1. Zr$_{3}$Pd$_{5}$ (P4/mmm): PET-OMAD-S (machine-learned potential) (remark: without LO-TO splitting) maximum zone-center phonon frequency (no LO-TO splitting) 202 cm-1
2. KTlInF$_{7}$ (Immm), Imm2 order with 100% unlike pairs: DFT-HSE06 formation enthalpy -2.43 eV atom⁻¹
3. Sr$_{2}$ScO$_{3}$F (P4/nmm): DFT-r2SCAN formation enthalpy -3.60 eV atom⁻¹
4. Pd$_{3}$Zn (Fm$\bar{3}$m): DFT-HSE06 (remark: doubtful: it includes the strain energy of another functional's geometry) formation enthalpy -0.44 eV atom⁻¹
5. Hf$_{3}$Pt$_{4}$ (I4/mmm): PET-OMAD-S (machine-learned potential) volume per atom 17.6 Å³ per atom
6. Pb$_{4}$Sn$_{3}$Se$_{2}$Te$_{5}$ (R3m), -2.25% biaxial strain in the (0001) plane, other dimensions held: N12 (remark: doubtful: the gap is so narrow that the bands may be crossed or inverted) calculated direct band gap 0.216 eV
7. HfTi$_{2}$SiO$_{8}$ (Immm): SevenNet-0+D3(BJ) (machine-learned potential) formation enthalpy -3.08 eV atom⁻¹
8. tantalum dioxide (I4$_{1}$/a): DD-r²SCANH calculated electronic band gap 1.39 eV [expt.: TaO2 (P42/mnm): band gap = 0.3 eV (film, spectroscopic ellipsometry)]
9. LaSH (P$\bar{6}$m2): PBEsol+SOC calculated electronic band gap 1.81 eV
10. CaAg2Si2 (I4/mmm), +1.2% biaxial strain in the (100) plane: vdW-DF-C09 volume per atom 19.1 Å³ per atom
11. SnPb$_{2}$STe$_{2}$ (P$\bar{3}$m1): PET-OMat-S (machine-learned potential) formation enthalpy -0.41 eV atom⁻¹
12. ordered BaTe$_{0.5}$Se$_{0.5}$ (P4/mmm): DFT-r2SCAN lattice parameter a 5.824 Å, c-axis lattice parameter 4.125 Å, crystal density 5.712 g/cm³, average distance from each atom to its closest neighbor 3.568 Å
13. TiFe$_{2}$Si (Fm$\bar{3}$m): PET-OMat-S (machine-learned potential) bulk modulus 230 GPa
14. cubic perovskite rubidium cadmium chloride: MS1 formation enthalpy -1.53 eV atom⁻¹ [expt.: RbCdCl3 (Pnma): formation enthalpy = -1.775 eV per atom (by solution calorimetry)]
15. TaNb2WC4 (R3m): DFT-r2SCAN bulk modulus 334 GPa
16. ordered GaTe$_{0.5}$Se$_{0.5}$, isolated sheet: GW (G0W0@HSE06) calculated direct band gap 2.988 eV
17. C$_{2}$H$_{6}$N$_{4}$O$_{2}$ (P2$_{1}$/c): HSE06+D3 volume per atom 8.3 Å³ per atom [expt.: volume = 8.43 Å³/atom (296 K, diffraction)]
18. VFeAu$_{4}$ (Cmmm): DFT-PBEsol (remark: doubtful) volume per atom 15.6 Å³ per atom
19. ZnInGaSe3Te (P1), -1.2% uniaxial strain along [100]: PET-OMAD-S (machine-learned potential) strain-induced change in total energy 0.409 meV per atom, axial stress under uniaxial loading (tensile positive) -0.390 GPa
20. BeHg$_{2}$ZnTe$_{4}$ (R3m): vdW-DF2 lowest optical-branch frequency at the BZ center (negative for an imaginary mode) 12.56 cm-1
21. Co$_{2}$Pt$_{2}$NiAl (C2/m), +3% uniaxial strain along [001]: PET-OMat-S (machine-learned potential) volume per atom 13.1 Å³ per atom
22. SnNi$_{5}$ (P$\bar{6}$2m): DFT-r2SCAN average DOS within approximately ±0.2 eV of the Fermi level 1.170 states/eV per atom, spin polarisation in the vicinity of the Fermi level -55.66 %, largest atomic spin magnetic moment 0.495 μ_B
23. B1 titanium monoxide: LAK volume per atom 10.1 Å³ per atom [expt.: volume = 9.11 Å³/atom (diffraction)]
24. InGaS$_{3}$ (Cmc2$_{1}$), -1.2% biaxial strain in the (010) plane: r²SCAN+D3(BJ) lattice parameter a 3.717 Å, cell length b 19.39 Å, c-axis lattice parameter 6.079 Å, crystal density 4.254 g/cm³, average distance from each atom to its closest neighbor 2.318 Å, distance from sulfur to the closest atom in its first coordination shell 2.219 Å [expt.: InGaS3 (Cmc21): a = 3.811, b = 19.06, c = 6.194 Å (on the paper's own axes)]
25. YSe2 (P42/mnm): DFT-r2SCAN reflectivity R(λ = 589 nm) 4.070 %, n(589 nm) 1.357, k at 589 nm 0.320, n(193 nm) 1.969, k at 193 nm 1.163
26. W$_{2}$IrAg (Pmm2), at 4 GPa: rev-vdW-DF2 average DOS within approximately ±0.2 eV of the Fermi level 0.664 states/eV per atom, ⟨v$_{F}$⟩ 3.967 10⁵ m/s
27. Ti$_{2}$Fe$_{2}$Rh$_{2}$SiAl (P$\bar{4}$m2), on the lattice of Ti2Fe2Rh2GaAl: DFT-PBEsol magnetic moment 0.12 μB per atom
28. Nb6FeSn2 (P-62m): DFT-r2SCAN calculated electronic band gap 0.00 eV
29. S2Se2VW (P-6m2): r²SCAN+D3(BJ) bulk modulus 50 GPa
30. MgBi$_{2}$O$_{6}$ (P4$_{2}$/mnm), +2% biaxial strain in the (001) plane: DFT-r2SCAN strain-induced change in total energy 6.261 meV per atom, mean in-plane stress (negative in compression) 4.156 GPa
31. CdHfN$_{2}$ (I4$_{1}$/amd): DFT-PBEsol calculated electronic band gap 0.62 eV
32. C$_{16}$H$_{12}$N$_{2}$O$_{8}$PtS$_{4}$ (P$\bar{1}$), at 2 GPa: TM CBM effective mass 1.12 m_0